DFT results

formula; space group; case; measured; theory; remark; result
orthorhombic La2MnRh3Sb4; C222, #21; Pd at the Rh position (5-fold site), 1 out of 9; -; PBEsol; -; "density of states within about 0.4 eV of the Fermi energy 0.572 states/eV per atom; spin polarisation in the vicinity of the Fermi level -5.07 %; total magnetic moment per cell 10.45 Bohr magnetons; largest local magnetic moment (spin contribution) 3.422 Bohr magnetons"
trigonal ordered NbWS2.5Te1.5; P3m1, #156; vanadium at the Nb position (site 2 of 2), 1 out of 6; -; r2SCAN+D3(BJ); -; "unit-cell parameter a 3.360 Å; c 26.05 Å; mean dopant–neighbour distance over the 3 closest atoms 2.368 Å; ΔV/V (per-atom volumes) -0.434 %"
rhombohedral Bi; R-3m; Y substituting for Bi, 1 in 32; -; r2SCAN+SOC; doubtful: it includes the strain energy of another functional's geometry; substitution energy E_sub -0.6 eV
hexagonal AsPd2Te(11-20) surface; P-6m2, #187; film thickness 9.9 Å; -; MGGAC; doubtful; density of states within about 0.2 eV of the Fermi energy 0.489 states/eV per atom
YZnSn; P63/mmc; Cd substituting for Sn, 1 in 12; -; r2SCAN; doubtful; substitution energy E_sub 1.0 eV
AlB2-type B2Sc; P6/mmm, #191; Pb at the Sc position, Pb doping level: 6.25%; -; HSE06; -; density of states within about 0.4 eV of the Fermi energy 0.220 states/eV per atom
cubic In7Pt3; Im-3m, #229; -; -; HSEsol; -; density of states within about 0.4 eV of the Fermi energy 0.206 states/eV per atom
Fr2Ga3; Fmmm; Sn substituting for Ga (5-fold site), 1 in 18; -; r2SCAN; -; "unit-cell parameter a 9.022 Å; b 9.027 Å; c 17.27 Å; mean dopant–neighbour distance over the 5 closest atoms 2.835 Å; ΔV/V (per-atom volumes) 2.522 %"
InSb; -; Rh at the In position, 1 out of 16; -; PBEsol+U+SOC; doubtful; "total magnetic moment per cell 0.880 Bohr magnetons; largest local magnetic moment (spin contribution) 0.274 Bohr magnetons; largest single-atom μ_orb (magnitude) 0.069 Bohr magnetons"
tetragonal PbSSe2Sn2(110) surface; I4/mmm, #139; film thickness 11.8 Å; -; HSE06; -; computed direct gap E_g,dir 0.925 eV
L12 Al3Tm(111) surface; -; film thickness 7.2 Å; -; PBEsol; -; surface energy σ 1.4 J/m^2
cubic ordered Cs0.5Rb0.5VN2; F-43m, #216; -; -; r2SCAN; doubtful; direction-averaged hole mass m_h (harmonic mean) 0.288 m0
orthorhombic Ca2O4Sn; Pbam, #55; Ir at the Sn position, 1 out of 4; -; r2SCAN; -; "unit-cell parameter a 5.733 Å; b 9.652 Å; c 3.257 Å; mean dopant–neighbour distance over the 6 closest atoms 2.057 Å; ΔV/V (per-atom volumes) -1.110 %"
rhombohedral CrS2; R3m, #160; 2D form, layer number N = 1; -; r2SCAN+D3(BJ); -; direction-averaged hole mass m_h (harmonic mean) 0.836 m0
tetragonal CaCl2CsH; P4/mmm, #123; -; -; r2SCAN; -; "single-crystal elastic constant C44 16.86 GPa; polycrystalline Poisson's ratio ν (Hill average) 0.242; isotropic aggregate V_P 4.111 km/s; polycrystalline transverse sound velocity 2.398 km/s; θ_D from the mean sound velocity 262.4 K"
monoclinic AgO3Te; P21/m, #11; Br at the Te position (6-fold site), 1 out of 8; -; PBEsol; -; substitution energy E_sub 5.3 eV
hexagonal BCo4La; P6/mmm, #191; Zr at the La position (18-fold site), 1 out of 6; -; HSE03; -; "density of states within about 0.4 eV of the Fermi energy 0.443 states/eV per atom; spin polarisation in the vicinity of the Fermi level -23.56 %; total magnetic moment per cell 30.7 Bohr magnetons; largest local magnetic moment (spin contribution) 1.957 Bohr magnetons"
tetragonal AgTi2; I4/mmm, #139; Cu at the Ag position, 1 out of 9; -; r2SCAN; -; substitution energy E_sub 0.0 eV
Cd2Hg3STe4; Cm; -; -; HISS; -; "computed largest eigenvalue gap in the neighborhood of the Fermi level 0.541 eV; computed energy of the lowest unoccupied state relative to the highest occupied state 0.541 eV"
orthorhombic ordered Zr0.5Ti0.5GeO4(010) surface; Cmm2, #35; film thickness 9.8 Å; -; PBEsol; -; ionisation energy 7.1 eV
C15 TaV2; Fd-3m, #227; Pb at the Ta position, 1 out of 8; -; PET-OMAD-S (machine-learned potential); -; substitution energy E_sub 1.5 eV
tetragonal FeGaPt2(100) surface; I4/mmm, #139; film thickness 7.8 Å; -; PBEsol; -; surface energy σ 2.0 J/m^2
trigonal MgN2Zn2(10-11) surface; P-3m1, #164; film thickness 7.7 Å; -; HSE06; -; computed E_gap 1.4 eV
monoclinic Ga2SSe2; Cm, #8; -; -; HSEsol; -; computed E_gap 2.3 eV
triclinic Hg2MgSSe2; P1, #1; -; -; PBEsol; -; "Hill-averaged shear modulus G_H 14.88 GPa; Hill Young's modulus E_H 40.77 GPa; polycrystalline Poisson's ratio ν (Hill average) 0.370; isotropic aggregate V_P 3.360 km/s; polycrystalline transverse sound velocity 1.526 km/s; θ_D from the mean sound velocity 171.5 K"
InPtZn; -; (110) slab, thickness ≈ 11 Å; -; MS0; -; WF 4.4 eV
rocksalt ScSe; -; -; -; r2SCAN; -; "density of states within about 0.2 eV of the Fermi energy 0.608 states/eV per atom; average Fermi velocity 6.612 10⁵ m/s"
tetragonal BMgPtRh2; P4/mmm, #123; neutral B vacancy, 30-atom cell, μ_i = μ_i(pure element); -; r2SCAN; -; formation energy E_f 1.1 eV
Zr2N2O; I4/mmm; (100) surface, 10.0 Å film; -; HISS; -; conduction band minimum below the vacuum level 1.9 eV
tetragonal O4SnSr2; P42/ncm, #138; Cr at the Sn position, 1 out of 4; -; SCAN+rVV10; doubtful: it includes the strain energy of another functional's geometry; substitution energy E_sub -0.8 eV
tetragonal CuFeO(100) surface; P4/nmm, #129; film thickness 11.3 Å; -; HSE06; not the ground state; computed E_gap 0.0 eV
tetragonal S2Ti; I41/amd, #141; Ga at the Ti position, 1 out of 8; S2Ti (P-3m1): band gap = 0.3 eV (give or take 0.1, an indirect gap, at an unstated temperature, by angle-resolved photoemission, on a nearly stoichiometric sample); LAK; -; "computed largest eigenvalue gap in the neighborhood of the Fermi level 0.249 eV; computed energy of the lowest unoccupied state relative to the highest occupied state 0.000 eV"